Q: What does PBEsol+DMFT give for Sr at the Co position (Sr$_\text{Co}$) (site 3 of 3) in Co$_3$TeO$_6$ [R3] (1 in every 12 substituted) (remark: not the ground state)?
A: The largest persistent d-electron local moment in the paramagnet is 2.870 μ_B and the largest instantaneous d-shell magnetic moment is 2.898 μ_B.

Task: estimate the LDA result for an atomically thin sheet of Pt$_4$S$_3$Se$_3$Te$_2$ [Cm] (number of layers: 1) (remark: doubtful).
Answer: IP 5.5 eV

Q: What does BLYP give for neutral Ni on the Sn site (Ni$_\text{Sn}$) (9-fold site) in Sn$_2$NiCa$_2$ [C2/m] (relative to the pure elements, supercell of 30 atoms) (remark: doubtful: it includes the strain energy of another functional's geometry)?
A: The ΔE$_f$ is 1.1 eV.

Q: What does r2SCAN give for In substituting for Zn (site 4 of 4) in HgZn2Se3 [P3m1] (1 in 12)?
A: The theoretical energy separation between the highest filled and lowest empty states is 0.000 eV.

Task: estimate the N12 result for Br substituting for O (3-fold site) in HfNb3O6 [R-3] (1 in 24) (remark: doubtful: it includes the strain energy of another functional's geometry).
Answer: energy of substitution 5.1 eV

Q: What does HSE06 give for Hf$_6$CO$_2$ [P-31m]?
A: The compression modulus is 179 GPa.

Q: What does HSE06 give for the GaAu$_2$Zr (110) surface [Fm-3m] (9.3 Å thick)?
A: The E$_{vac}$ − E$_F$ is 4.7 eV.

Task: estimate the MN15 result for Sb at the Ni position (Sb$_\text{Ni}$) in NiCl$_2$ [P6$_3$mc] (1 in every 18 substituted).
Answer: theoretical largest eigenvalue gap in the neighborhood of the Fermi level 2.106 eV, net magnetic moment of the simulation cell (spin only) 33 μ_B and maximum site-projected spin moment 1.577 μ_B
Measurements on undoped NiCl2 (phase not stated) find a band gap of 4.7 eV (charge-transfer gap).

Task: estimate the r2SCAN result for the CuNb$_2$C MAX phase (11-20) surface (6.2 Å thick).
Answer: E$_{surf}$ 2.2 J m⁻²

Task: estimate the HSE06+D3(BJ) result for a neutral vacant S site (Vac$_\text{S}$) (next to 2 Mo and 1 Zr) in MoWZr$_2$S$_8$ [Pmm2] (relative to the pure elements, supercell of 24 atoms) (remark: doubtful: it includes the strain energy of another functional's geometry).
Answer: ΔE$_f$ 2.7 eV

Q: What does HSE06 give for the In$_2$PdSc (001) surface [Cmcm] (3.6 Å thick)?
A: The electronic density of states near the Fermi level (within about 0.2 eV) is 1.044 states/eV per atom.

Q: What does AM05 give for BiAuSr [F-43m]?
A: The cell volume per atom is 30 Å^3/atom.
In experiments on BiAuSr (P63/mmc), the volume is 28.80 Å³/atom (diffraction).